{"compound": "Ag2BiO6P", "space_group": "R3", "system": "+1.2% axial strain in the [0001] direction", "method": "SevenNet-l3i5 (machine-learned potential)", "energy difference ΔE with respect to the unstrained lattice [meV atom⁻¹]": 0.287, "stress along the uniaxial loading direction (positive for tension) [GPa]": 0.586}
{"compound": "Be5Hf", "space_group": "P6/mmm", "method": "DFT-PBE", "average volume per atom [Å³/atom]": 10.2}
{"compound": "CdMg2O4Zn", "space_group": "P3m1", "system": "external pressure of 3 GPa", "method": "DFT (LDA)", "relative volume variation [%]": -2.174}
{"compound": "N5Nb3Zr2", "space_group": "R-3m", "system": "external pressure of 1.5 GPa", "method": "DFT-PBE", "average volume per atom [Å³/atom]": 11.2}
{"compound": "B4 magnesium oxide", "method": "DFT-PBE", "average electron effective mass [m0]": 0.34}
{"compound": "filled skutterudite CeP12Ru4", "system": "external pressure of 4 GPa", "method": "DFT (r2SCAN)", "lowest zone-center optical phonon frequency (negative if imaginary) [cm⁻¹]": 89.48}
{"compound": "TaNb7N8", "space_group": "Fmm2", "method": "revPBE", "calculated energy band gap [eV]": 0.00}
{"compound": "half-Heusler FeSbV", "method": "SevenNet-l3i5 (machine-learned potential)", "isotropic aggregate VP [km s⁻¹]": 5.623, "transverse sound velocity vt of the polycrystalline aggregate [km s⁻¹]": 1.959, "Debye temperature (elastic) [K]": 262.2}
{"compound": "FeMn2Ni3", "space_group": "Pmmm", "system": "sheared by +2.25% between the [010] and [100] axes", "method": "DFT-PBEsol", "total magnetic moment per atom [μB per atom]": 1.90}
{"compound": "ferric arsenate", "space_group": "Cmcm", "lab value": "FeAsO4 (P21/c): volume = 12.36 Å³/atom (diffraction)", "method": "DFT-PBEsol", "average volume per atom [Å³/atom]": 11.6}
{"compound": "O10PTaV2", "space_group": "Pm", "method": "DFT-PBE", "density [g/cm^3]": 4.150, "mean nearest-neighbour distance [Å]": 1.687, "a [Å]": 4.617, "b-axis lattice constant [Å]": 3.668, "c [Å]": 11.20, "conventional-cell β [degrees]": 92.35}
{"compound": "C2Cr4GaSi", "space_group": "P-6m2", "method": "PET-OMat-S (machine-learned potential)", "remark": "without LO-TO splitting", "top zone-centre optical mode [cm⁻¹]": 655}
{"compound": "theta-tantalum nitride", "space_group": "P-6m2", "system": "(0001) biaxial strain, ε∥ = +1%, ε⊥ = 0", "method": "DFT-PBEsol", "mean nearest-neighbour distance [Å]": 2.229, "smallest first-neighbour distance of nitrogen [Å]": 2.229, "longest N–neighbour distance in the first coordination sphere [Å]": 2.229}
{"compound": "Al2GaInN6Sc2", "space_group": "C2", "system": "C2 ordering, 71% unlike pairs", "method": "PET-OMat-S (machine-learned potential)", "average volume per atom [Å³/atom]": 10.5}
{"compound": "Ru4GeSi3", "space_group": "R3", "system": "on the lattice of Ni4GeSi3", "method": "DFT (LDA)", "mean nearest-neighbour distance [Å]": 2.317, "mean Ru-site bond distance (CN = 13) [Å]": 2.564}
{"compound": "CCrNTi", "space_group": "Cm", "method": "DFT-PBEsol", "average volume per atom [Å³/atom]": 9.0}
{"compound": "CuSi2", "space_group": "I4/mcm", "method": "DFT-PBE", "density of states within about 0.2 eV of the Fermi energy [states/eV per atom]": 0.403}
{"compound": "GeSi3W2", "space_group": "Amm2", "system": "+1.5% (100) biaxial strain", "method": "DFT-PBE", "average volume per atom [Å³/atom]": 14.4}
{"compound": "ReS4W", "space_group": "P-6m2", "method": "DFT (r2SCAN)", "total magnetic moment per atom [μB per atom]": 0.15}
{"compound": "Au3Co3Sn2", "space_group": "R-3m", "method": "DFT-PBEsol", "total magnetic moment per atom [μB per atom]": 0.43}
{"compound": "Ga4Hg4SSe7", "space_group": "P3m1", "system": "at the lattice parameters of In4Ga4SSe7", "method": "PBE+D3(BJ)", "calculated energy band gap [eV]": 0.00}
{"compound": "CoO2Tl", "space_group": "Pna2_1", "method": "PBE+U", "total magnetic moment per atom [μB per atom]": 0.00}
{"compound": "Al3Ga2InN6", "space_group": "Cm", "system": "sheared by +6.75% between the [010] and [100] axes", "method": "DFT-PBE", "mean nearest-neighbour distance [Å]": 1.935, "smallest first-neighbour distance of indium [Å]": 2.099, "longest In–neighbour distance in the first coordination sphere [Å]": 2.153}
{"compound": "Ba4HfO12Zr3", "space_group": "Im-3m", "system": "+2% (001) biaxial strain", "method": "HSE06@PBE", "calculated energy band gap [eV]": 4.98}
{"compound": "NiSn2Zn", "space_group": "P-3m1", "system": "-3% (0001) biaxial strain", "method": "DFT (LDA)", "calculated energy band gap [eV]": 0.00}
{"compound": "CdPbTe2", "space_group": "P-6m2", "method": "DFT (LDA)", "remark": "doubtful: it includes the strain energy of another functional's geometry", "formation enthalpy [eV/atom]": -0.08}
{"compound": "CNTi2", "space_group": "Pmm2", "method": "DFT (r2SCAN)", "density of states within about 0.2 eV of the Fermi energy [states/eV per atom]": 0.638, "mean Fermi speed [10⁵ m/s]": 2.537}
{"compound": "As3Ga2In4P3", "space_group": "Cm", "system": "-1% (001) biaxial strain", "method": "HSE06@PBE", "calculated direct band gap [eV]": 1.016}
{"compound": "Ba2O6SnTi", "space_group": "Pmm2", "method": "DFT-PBE", "average volume per atom [Å³/atom]": 14.0}
{"compound": "Hg2Mg2SeTe3", "space_group": "Pmm2", "method": "SevenNet-0 (machine-learned potential)", "formation enthalpy [eV/atom]": -0.56}
{"compound": "Fe3GaC", "space_group": "Pm-3m", "system": "spins ferromagnetic", "method": "rSCAN", "remark": "doubtful: it includes the strain energy of another functional's geometry", "formation enthalpy [eV/atom]": 0.11}
{"compound": "NOTa", "space_group": "C2/m", "system": "+1.6% (001) biaxial strain", "lab value": "unstrained NOTa (C2/m): volume = 13.51 Å³/atom (diffraction)", "method": "PET-OMAD-S (machine-learned potential)", "average volume per atom [Å³/atom]": 13.7}